When rhombohedral Ba$_2$SrV$_2$O$_8$ [R$\bar{3}$m] is calculated with revPBE0, the calculated E$_{gap}$ is 6.3 eV. We ran PBEsol+U on layered LiCoO2 [R-3m] (+3.6% uniaxial strain along [1-100], other dimensions held) and found that its calculated E$_{gap}$ is 2.6 eV. We ran GGA-PBEsol on orthorhombic Sc$_2$CoPt$_3$Ag$_2$ [Fmmm] and found that its calculated E$_{gap}$ is 0.0 eV. When rhombohedral ordered Mg$_{0.4}$Cd$_{0.6}$S [R$\bar{3}$m] is calculated with GGA-PBEsol, the calculated E$_{gap}$ is 0.7 eV. When trigonal Na$_2$ThAs$_2$ [P$\bar{3}$m1] is calculated with M06-SX, the calculated E$_{gap}$ is 1.9 eV. We ran HSE on tetragonal La$_2$InSi [P4/mmm] (cell parameters taken from La$_2$InGa) and found that its calculated E$_{gap}$ is 0.0 eV. We ran PBEsol+DMFT on tetragonal Rh$_5$Co [P4/mmm] (6 GPa) and found that its calculated E$_{gap}$ is 0.0 eV. When orthorhombic Ca$_2$SnO$_4$ [Pbam] is calculated with GW (G0W0@HSE06), the calculated E$_{gap}$ is 5.2 eV. When it is measured, the band gap is 5.05 eV. We ran MVS on orthorhombic ordered Cs$_{0.5}$Rb$_{0.5}$Li$_2$P [Pmm2] and found that its calculated E$_{gap}$ is 1.6 eV. When trigonal WZrS$_2$Se$_2$ [P3m1] is calculated with HSE, the calculated E$_{gap}$ is 0.0 eV. When monoclinic CaFeS$_2$O$_8$ [C2/m] is calculated with HSE, the calculated E$_{gap}$ is 4.2 eV. When Hf3N4 [C2/m] (-0.75% biaxial strain in the (001) plane) is calculated with HSE, the calculated E$_{gap}$ is 1.9 eV. As measured, unstrained Hf3N4 (cubic Th3P4 type, I-43d) has a band gap of 1.8 eV (nearly direct; spectroscopy combined with theory, soft X-ray spectroscopy). We ran HSE on rhombohedral CsAuF$_6$ [R$\bar{3}$] (under biaxial strain of -1% in the (10$\bar{1}$0) plane) and found that its calculated E$_{gap}$ is 4.5 eV. When tetragonal ZrHf$_2$Ru [P4mm] is calculated with PBEsol+DMFT, the calculated E$_{gap}$ is 0.0 eV. When Fr2ZnF4 [I4/mmm] is calculated with r²SCAN+D4+SOC, the calculated E$_{gap}$ is 5.0 eV. We ran vdW-DF3-opt2 on tetragonal YScGe [P4/nmm] and found that its calculated E$_{gap}$ is 0.0 eV. We ran HSE on orthorhombic ordered CsBr$_{0.75}$I$_{0.25}$ [Cmmm] (cell parameters taken from Fr$_4$Br$_3$I) and found that its calculated E$_{gap}$ is 4.9 eV. When rhombohedral InCu$_2$Sn$_4$ [R$\bar{3}$m] is calculated with HSE12, the calculated E$_{gap}$ is 0.0 eV. When SrSnO3 [Imma] (+1.5% shear strain between [010] and [100]) is calculated with DD-RSH-CAM, the calculated E$_{gap}$ is 4.9 eV. Experimentally, unstrained SrSnO3 (Pnma) has a band gap of 3.9 eV (powder, 295 K, UV-Vis-NIR reflectance). When tetragonal Ca$_2$OSe [I$\bar{4}$2d] is calculated with HSE, the calculated E$_{gap}$ is 3.6 eV. We ran PBEsol+DMFT on rhombohedral Fe$_2$Ni$_2$Tl [R$\bar{3}$m] and found that its calculated E$_{gap}$ is 0.0 eV. When cubic LiYPtSi [F$\bar{4}$3m] is calculated with LDA, the calculated E$_{gap}$ is 1.1 eV. When hexagonal CaLiAl [P$\bar{6}$2m] (cell parameters taken from CaMgAl) is calculated with HSEsol, the calculated E$_{gap}$ is 0.0 eV. We ran LDA on tetragonal TiIn [P4/mmm] (cell parameters taken from TiAl) and found that its calculated E$_{gap}$ is 0.0 eV.